γ-silicon nitride (Fd-3m) ([001] axis strained uniaxially by +1.6%) was studied in DFT (LDA), where its volume equals 8.2 Å³ per atom. In the lab, unstrained Si3N4 (P63/m) shows a volume of 10.40 Å³/atom (295 K, diffraction).
Within DFT (LDA), CaCdF4 (P4/mmm) ((1+1) SL) is found to have a volume of 12.8 Å³ per atom.
TaNb5C6 (P-6) was studied in PET-OMAD-S (machine-learned potential), where its volume equals 12.0 Å³ per atom.
BaInGa3 (I-4m2) (+1% isotropic strain within the (001) plane) was studied in hybrid DFT (HSE06), where its volume equals 24.8 Å³ per atom.
Within DFT (LDA), MgGeZn3O5 (Imm2) is found to have a volume of 12.1 Å³ per atom.
ScBiS3 (R3c) ([1-100] axis strained uniaxially by -0.8%) was studied in DFT-PBEsol, where its volume equals 23.2 Å³ per atom.
Within optB88-vdW, Mg3NSb (Pm-3m) (at a pressure of 4 GPa) is found to have a volume of 16.2 Å³ per atom.
Ca3YPt4Cd2 (C2) was studied in DFT-PBEsol, where its volume equals 21.6 Å³ per atom.
Within BEEF-vdW, gallium antimonide (R-3m) is found to have a volume of 31.0 Å³ per atom.
Ta4NbW (C2/m) (+0.8% isotropic strain within the (010) plane) was studied in DFT-PBEsol, where its volume equals 17.4 Å³ per atom.
Within r2SCAN+SOC, SrYAgTe3 (Cmcm) is found to have a volume of 31.2 Å³ per atom.
W8AlB3 (P422) was studied in DFT (r2SCAN), where its volume equals 13.0 Å³ per atom.
Within DFT-PBEsol, ordered Cd0.5Zn0.5Al1.5In0.5O4 (Cm) is found to have a volume of 10.9 Å³ per atom.
Pb4GeS3Se2 (I4mm) was studied in PET-OMAD-S (machine-learned potential), where its volume equals 25.7 Å³ per atom.
ZrTi2Mo (P4/mmm) was studied in LAK, where its volume equals 19.0 Å³ per atom.
aluminum arsenate (Cmcm) was studied in PET-OMAD-S (machine-learned potential), where its volume equals 10.6 Å³ per atom. Experiment gives AlAsO4 (P3121) a volume of 13.66 Å³/atom (diffraction).